Zr4Si3Sb5 [P-4m2], 121Sb Mössbauer spectrum by DFT-r2SCAN => site-averaged isomer shift δIS (rel. to InSb) 0.52 mm/s
AgPd3Se6 [P21/m] by DFT-r2SCAN => enthalpy of formation -0.24 eV per atom
C16H10O4 [P21/c] by DFT-HSE06 => calculated E_gap 2.54 eV
SrFe4Am3O12 [Pm] by r2SCAN+U => average volume of strontium atoms by Bader partitioning 15.3 Å3, average volume of iron atoms by Bader partitioning 7.3 Å3, average volume of americium atoms by Bader partitioning 16.3 Å3, average volume of oxygen atoms by Bader partitioning 11.9 Å3
Ag2PuO4 [P2/m] by DFT-r2SCAN => mean atomic volume 18.4 Å³/atom
HfPdAgAl [F-43m] by DFT-r2SCAN => reflectance at 450 nm 39 %, reflectance at 550 nm 40 %, reflectance at 633 nm 53 %, reflectance at 650 nm 55 %
PdZnIn [Cmcm] by DFT-r2SCAN => occupation n_4d per Pd atom 9.4, DOS-weighted average of E − EF over occupied Pd 4d states -3.45 eV, occupation n_3d per Zn atom 10, DOS-weighted average of E − EF over occupied Zn 3d states -7.60 eV, occupation n_5s per In atom 1.3, DOS-weighted average of E − EF over occupied In 5s states -5.62 eV
Y3In2Te6 [C2/m] by r2SCAN+rVV10 => plasma energy ħω_p 1.88 eV, vF,rms 3.56 ×10⁵ m/s, interconnect figure of merit ρλ 53.1 ×10⁻¹⁶ Ω m², ωp,min 1.61 eV, largest principal value of ωp 2.10 eV, figure of merit ρλ along the optimal transport axis 40.6 ×10⁻¹⁶ Ω m²
Zn2SiO5 [Imm2] by DFT-HSE06 => calculated E_gap 4.40 eV
Na2ThBr6 [Pnnm] by r2SCAN+rVV10 shifted to the HSE06 gap => energy at which direct absorption first reaches 1 per micrometre 5.58 eV, calculated energy difference ΔE (absorption onset minus band gap) 0.22 eV, energy at which direct absorption first reaches 10 per micrometre 5.68 eV, direct absorption coefficient at 589 nm 0.00 per μm, ideal solar cell efficiency for a 0.5 μm thick absorber with direct absorption only 0.0 %
BaSc4In5 [P4/mmm] by DFT-r2SCAN => average Ba Bader charge 1.01 e, average Sc Bader charge 1.34 e, average In Bader charge -1.27 e
ZrTi2Fe [P4/mmm] by DFT-r2SCAN => imaginary part of the interband dielectric function at 0.5 eV 62, imaginary part of the interband dielectric function at 0.75 eV 49, imaginary part of the interband dielectric function at 1 eV 35, imaginary part of the interband dielectric function at 1.25 eV 38, imaginary part of the interband dielectric function at 1.5 eV 31, imaginary part of the interband dielectric function at 2 eV 24
Ti2AuZn2 [P4/mbm] by DFT-r2SCAN => magnitude of CQ(Zn) 1.94 MHz, highest ν_NQR(Zn) 0.538 MHz
AcCuSb2 [P4/nmm] by r2SCAN+rVV10 => enthalpy of formation -0.81 eV per atom
Cs3AcTh2Te6 [C2/m] by r2SCAN+rVV10 => mean atomic volume 41.5 Å³/atom
CsErSiS4 [P2_12_12_1] by r2SCAN+rVV10 => mean atomic volume 26.0 Å³/atom; vs experiment: volume 26.51 Å³/atom (diffraction)
Y2RuInC [P4/mmm] by DFT-r2SCAN => mean atomic volume 19.8 Å³/atom
Nb2CrMn [P4/mmm] by DFT-r2SCAN => EFG Vzz (Nb) 0.05 ×10²¹ V/m², η of the EFG at Nb 0.00, magnitude of CQ(Nb) 0.397 MHz, highest ν_NQR(Nb) 0.066 MHz, EFG Vzz (Cr) 1.15 ×10²¹ V/m², η of the EFG at Cr 0.00
LaNiGe3 [I4mm] by DFT-r2SCAN => occupation n_4s per Ge atom 1.4, DOS-weighted average of E − EF over occupied Ge 4s states -8.69 eV, occupation n_4p per Ge atom 2.7, DOS-weighted average of E − EF over occupied Ge 4p states -3.58 eV
MgMn2AlGe2 [P4mm] by DFT-r2SCAN => DOS at the Fermi level 0.36 per eV per atom
IrPtBi4 [P2/m] by r2SCAN+rVV10 (remark: metallic, and in good metals electrons carry most of the heat) => ratio of bulk to shear moduli (K/G) 3.94, longitudinal sound velocity vL 2.55 km/s, shear sound velocity 1.11 km/s, average sound speed v_avg 1.25 km/s, characteristic Debye temperature Θ 126 K, minimum lattice thermal conductivity 0.30 W/mK
Ag2BiS3 [P-1] by DFT-r2SCAN => Fermi-level DOS projected onto Ag 4d orbitals (per eV per Ag atom) 0.28, Fermi-level DOS projected onto Bi 6s orbitals (per eV per Bi atom) 0.054, Fermi-level DOS projected onto Bi 6p orbitals (per eV per Bi atom) 0.083, Fermi-level DOS projected onto S 3p orbitals (per eV per S atom) 0.55
YAgAu [Cmcm] by DFT-r2SCAN => real part of the dielectric constant at a wavelength of 633 nm 0.95, imaginary part of the dielectric function at 633 nm 20
Rb3Sr2PuO6 [C2/m] by DFT-r2SCAN => enthalpy of formation -2.55 eV per atom
Ba6PtAs2 [C2/m] by r2SCAN+rVV10 => C44 5.6 GPa, C55 9.7 GPa, C66 6.1 GPa, C15 1.4 GPa, C25 2.5 GPa, C35 4.2 GPa
Ni6Ga2H [Fm-3m] by DFT-r2SCAN => Fermi-level DOS projected onto Ni 3d orbitals (per eV per Ni atom) 0.89, Fermi-level DOS projected onto Ga 4s orbitals (per eV per Ga atom) 0.079, Fermi-level DOS projected onto Ga 4p orbitals (per eV per Ga atom) 0.13, Fermi-level DOS projected onto H 1s orbitals (per eV per H atom) 0.011
Ca3AgSi3 [C2/m] by DFT-r2SCAN => perceptual lightness L* 71, a* coordinate in CIELAB color space 0.00, CIELAB b* -5, C*ab 5
CaRhAs2 [I4/mmm] by DFT-r2SCAN => C_abs/V of a small sphere in water (400–700 nm) 21 μm²/μm³, C_abs/V of a small sphere in water (700–1350 nm) 4.3 μm²/μm³
C12H21ClO3Sn2 [P-1] by r2SCAN+rVV10 => energy separation ΔE to the next valence band 0.03 eV
LiBi(BO3)2 [R-3] by DFT-r2SCAN => hull distance 60 meV/atom, cohesive energy 5.29 eV per atom, ρ 5.44 g/cm³, formation enthalpy with spin-orbit coupling -1.912 eV per atom
Mg14ZnGa [P-6m2] by DFT-r2SCAN => enthalpy of formation -0.01 eV per atom
Li6Rh2O7 [P-1] by DFT-r2SCAN => hull distance 23 meV/atom, cohesive energy 4.32 eV per atom, ρ 4.26 g/cm³